Formula	Symmetry	Case	Functional	Remark	Result	expt.
ordered In0.4Ga0.4Al0.2P	No. 44	-	PET-OMAD-S (machine-learned potential)	-	E_form -0.34 eV/atom	-
CaLaZnNbO6	No. 1	-	SevenNet-0 (machine-learned potential)	without LO-TO splitting	highest-frequency Γ mode without LO–TO splitting 726 cm^-1	-
RuRhPt2	No. 123	-	BEEF-vdW	-	compression modulus 243 GPa	-
HfSn3O8	C2/m	-	r2SCAN	-	lattice parameter along the a axis 9.562 Å; unit-cell parameter b 6.421 Å; unit-cell parameter c 4.781 Å; mass density 7.497 g/cc; average nearest-neighbor distance ⟨dNN⟩ 2.062 Å; conventional unit-cell parameter β 90.16 degrees	-
ordered GaAs0.5Sb0.5	No. 156	-	r2SCAN+rVV10	-	volume per atom 25.5 Å³ per atom	-
Mo6SiAs	No. 200	-	PET-MAD-S 1.6 (machine-learned potential)	-	Hill-averaged shear modulus GH 127.0 GPa; Hill-averaged Young's modulus 319.0 GPa; elastic stiffness coefficient c11 453.2 GPa; elastic stiffness coefficient c12 99.89 GPa; elastic stiffness coefficient c44 101.6 GPa; polycrystalline Poisson's ratio ν (Hill average) 0.256	-
Ce3CrN	No. 221	-	MACE-MPA-0 (machine-learned potential)	-	frequency of the lowest Γ-point optical mode (negative values denote imaginary frequencies) 60.66 cm^-1	-
AcScTeO6	P312	+1% uniaxial strain along [0001]	r2SCANh	-	theoretical Eg 4.65 eV	-
CsK2Br3	Immm	-	revM06	-	theoretical minimum vertical band gap 6.717 eV	-
B1 lead telluride	-	uniaxial strain ε = +2.4% along [111]	HSE06	-	theoretical Eg 0.97 eV	unstrained PbTe (rock salt, Fm-3m): band gap 0.19 eV (4 K, earlier experiment)
MgTlO6I	No. 149	-	vdW-DF-cx	-	frequency of the lowest Γ-point optical mode (negative values denote imaginary frequencies) 65.60 cm^-1	-
ordered In0.75Al0.25As0.5Sb0.25P0.25	No. 8	-	HSE06	-	mass density 5.037 g/cc; average nearest-neighbor distance ⟨dNN⟩ 2.533 Å; lattice parameter along the a axis 8.577 Å; unit-cell parameter b 8.560 Å; unit-cell parameter c 6.053 Å; conventional unit-cell parameter β 90.39 degrees	-
SnCdSeTe	No. 186	-	LDA	-	theoretical Eg 0.38 eV	-
AgCd2GaTe4	No. 121	(001) in-plane biaxial strain of +1%	r2SCAN	without LO-TO splitting	highest-frequency Γ mode without LO–TO splitting 194 cm^-1	-
Ga3NAs2	No. 156	-	LDA	without LO-TO splitting	highest-frequency Γ mode without LO–TO splitting 578 cm^-1	-
ordered AgGa0.5Al0.5O2	No. 82	-	RPA@r2SCAN	-	E_form -1.75 eV/atom	-